Simulation summary

Formula; Space group; Theory; V/N [A^3/atom]; experiment
Cd2Mg4OSTe4; C2; GGA-PBEsol; 27.2; -
RhSn2; Fm-3m; LDA; 20.6; RhSn2 (I4/mcm): volume = 19.25 Å³/atom (diffraction)